Computed values

CoNi₄Al₅ (space group P4/mmm, #123), +0.5% axial strain in the [100] direction
functional: EAM (force field)
V/N: 11.4 Å³/atom

Sn₄SSeTe₂ (space group Pmm2, #25)
functional: PET-OMat-S (machine-learned potential)
formation enthalpy: -0.34 eV per atom

AuAlZr₂O₆ (space group Pmm2, #25), P = 5 GPa
functional: PW91
computed VBM–CBM gap: 0.98 eV

MnSe (space group P6₃/mmc, #194), (101̄0) plane strained biaxially by +1%
functional: rSCAN
computed lowest direct band-gap energy E_dir: 1.086 eV
experiment: MnSe (F-43m): band gap 3.4 eV (film)

HfSn₂GeO₈ (space group Cmm2, #35), +3% axial strain in the [100] direction
functional: MACE-MPA-0 (machine-learned potential)
strain energy Es: 9.432 meV/atom
applied uniaxial stress (σ > 0 for tension): 8.343 GPa

PtPdSi₂ (space group Pmn2₁, #31), strained +2.25% in shear between [001] and [100]
functional: r²SCAN+rVV10
mean density of states in a window of roughly ±0.2 eV centred on EF: 0.217 states/eV per atom

PdNi₇Ge₄Si₄ (space group Pm, #6), (001) plane strained biaxially by +2.25%
functional: DFT-PBE
unit-cell edge length a: 5.944 Å
b-axis lattice constant: 3.476 Å
unit-cell edge length c: 10.54 Å
mass density: 7.016 g cm⁻³
average nearest-neighbor distance ⟨dNN⟩: 2.349 Å
minimum first-shell coordination distance d_min of Si: 2.297 Å

Cd₄PTe₂Br (space group Pmm2, #25), +1.6% axial strain in the [100] direction
functional: DFT-PBE
V/N: 34.2 Å³/atom